Simulation summary

compound & space group & case & functional & remark & result & experiment \\
\hline
AsGaIn$_{2}$Y$_{2}$ & Amm2 & at 1.5 GPa & DFT-PBE & - & computed bandgap energy 0.00 eV & - \\
CoMo$_{2}$ & I4/mcm & - & DFT-PBEsol & - & density ρ 10.21 g/cc; mean nearest-neighbor separation 2.464 Å; unit cell dimension a 5.876 Å; c-axis length 4.728 Å; ⟨d$_{NN}$⟩ (Mo site, 15-fold coordination) 2.856 Å & - \\
CoFeGdGe$_{2}$ & I-4m2 & - & DFT-PBEsol & - & magnetization M 1.41 μB per atom & - \\
AsBiCu$_{5}$P$_{2}$Zn & Amm2 & - & DFT-PBE & - & minimum optical phonon frequency ω$_{min}$ at the Γ point (imaginary modes negative) -84.14 cm⁻¹ & - \\
Ba$_{2}$O$_{6}$PbTi & Fm-3m & - & DFT (r2SCAN) & - & computed minimum direct band gap 1.936 eV & - \\
CdZn4S5 & I-4m2 & - & Stillinger-Weber (force field) & - & minimum optical phonon frequency ω$_{min}$ at the Γ point (imaginary modes negative) 55.95 cm⁻¹ & - \\
CoNi3Ge2Si2 & Pm & -0.75% biaxial strain in the (001) plane & DFT-PBE & - & unit cell dimension a 5.271 Å; b 3.290 Å; c-axis length 5.880 Å; density ρ 7.108 g/cc; mean nearest-neighbor separation 2.308 Å; minimum first-shell coordination distance d$_{min}$ of Ge 2.322 Å & - \\
AlInS$_{3}$ & R-3 & - & DFT-PBEsol & - & V/N 19.4 Å³/atom & - \\
TaCo3 & P63/mmc & at 5 GPa & RPBE & - & D(E$_{F}$) 0.780 states/eV per atom & - \\
K3ClBr2 & P3m1 & P3m1 order with 31% unlike pairs & PBEsol+D3 & doubtful: it includes the strain energy of another functional's geometry & ΔE relative to the P-6m2 ordered structure (38% unlike pairs) 1.023 meV atom⁻¹ & - \\
AlFe & Pm-3m & at 2.5 GPa & DFT-PBEsol & - & average DOS within approximately ±0.2 eV of the Fermi level 1.060 states/eV per atom; Fermi velocity averaged over the Fermi surface 3.299 10⁵ m/s; electron spin polarization in an energy window around E$_{F}$ -70.99 %; largest local magnetic moment (spin contribution) 0.681 μB; directionally averaged bare plasma frequency 5.982 eV; mean ρ$_{0}$ × λ over crystal directions 5.887 10⁻¹⁶ Ω m² & AlFe (Pm-3m) at ambient pressure: ordered moment = 0 μB (for Fe) \\
GeSe & - & 2D slab & HSE06@PBE & - & VBM depth below vacuum 4.74 eV & - \\
α-Bi$_{2}$O$_{5}$Se & Aem2 & -4.5% biaxial strain in the (100) plane, other dimensions held & PET-OMat-S+D3(BJ) (machine-learned potential) & - & E$_{strain}$ 31.95 meV atom⁻¹; half-trace of the in-plane stress tensor (compression negative) -7.691 GPa & - \\
CCr$_{2}$N$_{2}$Nb & P3m1 & - & DFT-PBEsol & - & V/N 9.0 Å³/atom & - \\
Bi$_{2}$GeTe$_{4}$ & - & 2D slab & DFT-PBE & doubtful & VBM depth below vacuum 4.60 eV & - \\
Ag$_{2}$CuSn & Fm-3m & at 12 GPa & PET-MAD-S 1.6 (machine-learned potential) & - & V/N 15.7 Å³/atom & - \\
ordered K$_{0.5}$Li$_{0.5}$HS & P-4m2 & at 8 GPa & DFT-PBEsol & without LO-TO splitting & top zone-centre optical mode 2419 cm⁻¹ & - \\
FeIr$_{2}$Sn$_{3}$ & Cmmm & - & MACE-MPA-0 (machine-learned potential) & - & V/N 19.3 Å³/atom & - \\
As$_{2}$In$_{4}$NP & R3m & -3% uniaxial strain along [0001] & GFN1-xTB (tight binding) & - & E$_{strain}$ 4.339 meV atom⁻¹; σ (uniaxial, tension positive) -1.939 GPa & - \\
Ba$_{2}$O$_{9}$SrTi$_{3}$ & Pmm2 & - & DFT (r2SCAN) & - & largest Ba–ligand distance in the first coordination shell 2.898 Å & - \\
body-centered cubic V & - & - & CHGNet 0.3.0 (machine-learned potential) & - & v$_{L}$ (polycrystal) 5.967 km/s; transverse acoustic velocity v$_{T}$ in polycrystalline form 2.734 km/s; Debye temperature from elastic constants 385.7 K & longitudinal speed of sound = 6000 m/s (bcc), transverse speed of sound = 2780 m/s, or 2.78 km/s (bcc), Debye temperature = 380 K (low-temperature value) \\
ordered AlP$_{0.5}$As$_{0.5}$ & R3m & +0.5% biaxial strain in the (0001) plane & r2SCAN+D3(BJ) & - & E$_{strain}$ 0.613 meV atom⁻¹; half-trace of the in-plane stress tensor (compression negative) 0.939 GPa & - \\
MgSe & P6$_{3}$mc & - & SevenNet-0 (machine-learned potential) & - & ΔH$_{f}$ -1.25 eV atom⁻¹ & MgSe (rocksalt, Fm-3m): formation enthalpy = -272.3 kJ/mol, or -1.411 eV/atom (298 K) \\
AlO$_{3}$Y & R-3c & - & RPBE & - & V/N 10.6 Å³/atom & AlO3Y (P63/mmc): volume = 12.34 Å³/atom (diffraction) \\